Computed values

* Re2O7 (space group P212121): vdW-DF-cx volume 14.8 Å3/atom; vs lab value: volume = 14.38 Å³/atom (diffraction)
* iodargyrite (silver iodide): PBE+D3 volume 34.4 Å3/atom; vs lab value: volume = 34.03 Å³/atom (diffraction)